{"formula": "Ca2Mg2Zn4As2Te3Se2", "sg": "R3m", "xc": "DD-RSH-CAM with spin-orbit coupling", "calculated band-gap energy [eV]": 1.59}
{"formula": "AgAlO₄Zn₂", "sg": "Pmn2₁, No. 31", "xc": "DFT (r2SCAN)", "calculated band-gap energy [eV]": 1.17}
{"formula": "yttrium nitride (YN)", "sg": "P6₃/mmc, No. 194", "xc": "r2SCANh", "calculated band-gap energy [eV]": 1.70, "experiment": "YN (Fm-3m): band gap = 1.5 eV"}
{"formula": "strontium oxide (SrO)", "sg": "P3̄m1, No. 164", "xc": "revTPSS", "calculated band-gap energy [eV]": 3.26, "experiment": "SrO (Fm-3m): band gap = 5.77 eV"}
{"formula": "BaN₆Si₃Sr₂", "sg": "P2₁/c, No. 14", "xc": "r2SCAN+rVV10", "calculated band-gap energy [eV]": 3.28}
{"formula": "silver niobate (AgNbO₃)", "sg": "P4mm, No. 99", "xc": "hybrid DFT (HSE06)", "calculated band-gap energy [eV]": 2.80, "experiment": "AgNbO3 (phase not stated): band gap = 2.86 eV"}
{"formula": "cubic tin telluride", "xc": "HSEsol", "calculated band-gap energy [eV]": 0.07, "experiment": "band gap = 0.18 eV (rock salt)"}
{"formula": "B2 GaNi", "xc": "revTPSS", "calculated band-gap energy [eV]": 0.00}